First-principles data

| crystal | symmetry | system | functional | remark | result | measured |
|---|---|---|---|---|---|---|
| platinum disulfide | - | two-dimensional (2D) nanosheet | DFT (LDA) | - | ionization potential 6.52 eV | - |
| VTiCN | R3m | +2.4% uniaxial strain along [0001], other dimensions held | GFN1-xTB (tight binding) | - | energy relative to the unstrained structure 5.560 meV/atom; uniaxial stress (tension positive) 7.968 GPa | - |
| CSi9 | I-4 | - | SevenNet-0 (machine-learned potential) | - | V/N 18.1 Å³/atom | - |
| copper(II) selenide | Fm-3m | - | DFT-PBEsol | - | V/N 16.1 Å³/atom | CuSe (P63/mmc): volume 19.31 Å³/atom (diffraction) |
| wurtzite magnesium telluride | P63mc | +3% biaxial strain in the (10-10) plane | DFT-PBEsol | - | c-axis lattice parameter 7.636 angstrom; crystal density 3.674 g/cm^3; average nearest-neighbor distance 2.797 angstrom; smallest first-neighbour distance of tellurium 2.797 angstrom; largest Te–ligand distance in the first coordination shell 2.835 angstrom; εzz (z normal to the (10-10) plane) -3.152 % | unstrained MgTe (wurtzite, P63mc): a = 4.54, c = 7.39 Å (298 K), density 3.85 g/cm³ |
| Ti2TaWRu4 | P4/mmm | - | DFT (r2SCAN) | - | DOS within ~0.2 eV of EF 1.153 states/eV per atom | - |
| Hf2Ag | Cmmm | - | DFT (LDA) | doubtful: it includes the strain energy of another functional's geometry | energy difference ΔE with respect to the I4/mmm ordered configuration 197.9 meV/atom | - |
| ordered Al0.5Ga1.5O3 | R3 | +3% biaxial strain in the (0001) plane | GFN1-xTB (tight binding) | - | energy relative to the unstrained structure 16.45 meV/atom; ⟨σ∥⟩ (tension positive) 8.175 GPa | - |
| Mg2HgO3 | P-3m1 | - | MACE-MPA-0 (machine-learned potential) | - | V/N 11.3 Å³/atom | - |
| InAlAsBi | Pmm2 | -3% biaxial strain in the (100) plane | DFT-PBEsol | - | largest As–ligand distance in the first coordination shell 2.627 angstrom; εzz (z normal to the (100) plane) 2.468 % | - |
| Ba2TiZrO6 | P4/mmm | on the lattice of Ba2HfZrO6 | PBEsol+U | - | elastic tensor component C33 229.0 GPa; elastic tensor component C44 91.35 GPa; Poisson's ratio νH in the Hill approximation 0.215; vL (polycrystal) 6.474 km s⁻¹; vt (polycrystal) 3.899 km s⁻¹; Debye temperature from elastic constants 526.5 K | - |
| orthorhombic perovskite sodium zinc fluoride | - | +3% biaxial strain in the (001) plane | r²SCAN+rVV10 | - | calculated band gap Eg 4.45 eV | - |
| MgCdZn2O4 | P-42m | - | SevenNet-0 (machine-learned potential) | without LO-TO splitting | maximum zone-center phonon frequency (no LO-TO splitting) 493 1/cm | - |
| hexagonal YAlO3 | P63/mmc | - | PBE+D3(BJ) | - | me* 0.40 m0 | - |
| ordered Sc0.5Al0.5N | P4/mmm | - | SCAN | - | directionally averaged hole effective mass (harmonic mean) 0.321 m0 | - |
| ZrSnS4 | P2/m | at 1 GPa | DFT (LDA) | - | V/N 21.0 Å³/atom | - |